{"compound": "YOCl", "space_group": "R-3m", "measured": "YOCl (P4/nmm): formation enthalpy -1020 kJ/mol (powder, 298 K, oxide melt drop solution calorimetry)", "method": "LDA", "E_f [eV per atom]": -3.68}
{"compound": "Al4IrPdLa2", "space_group": "Amm2", "method": "optB88-vdW", "remark": "doubtful: it includes the strain energy of another functional's geometry", "E_f [eV per atom]": -0.78}
{"compound": "AlCoIrTa", "space_group": "R3m", "method": "MS1", "remark": "doubtful", "hole effective mass m_h* harmonically averaged over directions [m₀]": 1.720}
{"compound": "ScZrSnC", "space_group": "P63mc", "method": "PBEsol", "elastic stiffness c33 [GPa]": 222.5, "elastic stiffness c44 [GPa]": 75.21, "Voigt-Reuss-Hill Poisson ratio ν_VRH": 0.220, "polycrystalline longitudinal sound velocity [km/s]": 6.025, "transverse acoustic velocity v_T in polycrystalline form [km/s]": 3.610, "elastic-constant Debye temperature T_D [K]": 456.8}
{"compound": "Ag6Ca3SrGe2", "space_group": "R3m", "method": "r2SCAN+SOC", "electronic density of states near the Fermi level (within about 0.4 eV) [states/eV per atom]": 0.421}
{"compound": "LuFrTe2", "space_group": "P63/mmc", "method": "HSE06", "min. optical phonon freq. at Γ (imag. as negative) [cm-1]": 24.10}
{"compound": "InSc3O", "space_group": "Pm-3m", "method": "r2SCAN", "remark": "without LO-TO splitting", "maximum zone-center phonon frequency (no LO-TO splitting) [cm-1]": 455}
{"compound": "RuPtAl2", "space_group": "P4/mmm", "method": "PBEsol", "a [Å]": 4.169, "unit-cell parameter c [Å]": 3.113, "crystal density [g cm⁻³]": 10.74, "mean NN distance [Å]": 2.602}